DFT results

According to PW91, an Ag-on-Mg substitution (Ag_Mg) in MgZnSnGeO6 (R3) (1 in every 4 substituted) has a net spin moment of the cell of 1 μB and a largest spin moment on one atom of 0.416 μB.
According to TPSS, a Ta-on-Hf substitution (Ta_Hf) in TiHfCN (R3m) (1 in every 7 substituted) has a density of states within about 0.4 eV of the Fermi level of 0.300 states/eV per atom.
At the GGA-PBE level, C substituting for O in Zr4Pd2O (Fd-3m) (1 in 4) (remark: doubtful: it includes the strain energy of another functional's geometry) shows a substitution energy of 3.00 eV.
At the GGA-PBEsol level, a Ge-on-As substitution (Ge_As) (site 2 of 4) in GaAl4PAs4 (R3m) (1 in every 16 substituted) (remark: doubtful: it includes the strain energy of another functional's geometry) shows a substitution energy of 1.32 eV.
According to r²SCAN, Zn substituting for Ga (site 1 of 3) in Ga3AlO6 (R3) (1 in 12) has a lattice constant a of 4.937 Å, a lattice constant c of 13.34 Å, a mean distance from the doped site to its 6 nearest neighbours of 2.054 Å and a change in volume per atom of 0.416 %.
At the PET-MAD-S 1.6 (machine-learned potential) level, Pb3Sn2S4Se (R3m) shows an elastic constant C44 of 40.31 GPa.
According to RPBE, Ni2CuSn(100) surface (Ama2) (film thickness 8.6 Å) has a density of states within about 0.2 eV of the Fermi level of 0.731 states/eV per atom.
According to GGA-PBEsol, a C-on-N substitution (C_N) (site 4 of 5) in Sc2In2GaN5 (Cm) (1 in every 15 substituted) (remark: doubtful: the moment doesn't fit the electron count, so bands are partly filled on this k-mesh) has a net spin moment of the cell of 0.704 μB and a largest spin moment on one atom of 0.169 μB.
At the GGA-PBE level, double perovskite Sr2AlTaO6 (Fm-3m) shows a lattice constant a of 7.860 Å. As measured, it has a = 7.795 Å (polycrystal).
According to PET-OMAD-S (machine-learned potential), a neutral missing Al atom (V_Al) in B2 PtAl (Pm-3m) (Pt-rich limit, 32-atom supercell) has a formation energy of -0.42 eV.
At the r²SCAN level, SiSn(001) surface (Pmma) (d_slab = 18.3 Å, hydrogen termination) shows an electron affinity of 4.09 eV.
According to PET-MAD-S 1.6 (machine-learned potential), a free-standing 2D crystal of MoSeTe (P21/m) (1L nanosheet) (remark: doubtful: it includes the strain energy of another functional's geometry) has a formation energy of -0.51 eV per atom.
According to GGA-PBE, a Ti-on-Nb substitution (Ti_Nb) in Li2TaNbO6 (R3) (1 in every 4 substituted) has a calculated widest gap near the Fermi level of 4.008 eV and a calculated gap between filled and empty levels of 0.000 eV.
At the PW91 level, zinc-blende GaP (F-43m) shows a formation energy of -0.42 eV per atom. When GaP (F-43m) is measured, the formation enthalpy is -100 kJ/mol, or -0.53 eV/atom (298 K, thermochemical tables).
At the MACE-MPA-0 (machine-learned potential) level, a neutral H vacancy in Th2AlH4 (I4/mcm) (42-atom cell, from the pure elements) shows a formation energy of 0.62 eV.
According to HSE06@PBE, a sheet of Hf2ZrS3Se3 (Cm) (1 layer) has a calculated smallest direct gap of 1.707 eV.